Computed values

| Formula | Space group | Functional | Bulk modulus B [GPa] | experiment |
|---|---|---|---|---|
| Mg3P2 | Ia-3 | r2SCAN meta-GGA | 62 | - |
| rhombohedral KGaGeAs2 | R3m | r2SCAN+rVV10 | 46 | - |
| monoclinic (ClF2)(PF6) | C2/c | r2SCAN+rVV10 | 15 | - |
| orthorhombic SrFe2OS2 | Pmmn | r2SCAN meta-GGA | 60 | - |
| 3R-CuRhO2 | - | r2SCAN meta-GGA | 184 | - |
| triclinic Tl2ReTcS4 | P1 | r2SCAN+rVV10 | 31 | - |
| hexagonal ThNiPb | P63mc | r2SCAN meta-GGA | 96 | - |
| HfTi2AlB8 | P6/mmm | r2SCAN meta-GGA | 236 | - |
| cubic Nb6CdSi | F4132 | r2SCAN meta-GGA | 164 | - |
| CuMgS2 | R3m | r2SCAN meta-GGA | 69 | - |
| B1 CsH | - | r2SCAN meta-GGA | 10 | bulk modulus 7.6 GPa (X-ray diffraction) |
| hexagonal Ca2MgSiF2 | P63/mmc | r2SCAN meta-GGA | 52 | - |
| orthorhombic Ti3AlN | Cmcm | r2SCAN meta-GGA | 156 | - |
| Li2PtAl3O6 | P63/mmc | r2SCAN meta-GGA | 176 | - |
| trigonal Na4Cu6O5 | P31c | r2SCAN+U | 38 | - |
| hexagonal Hf5Zr3Ti | P-62m | r2SCAN meta-GGA | 104 | - |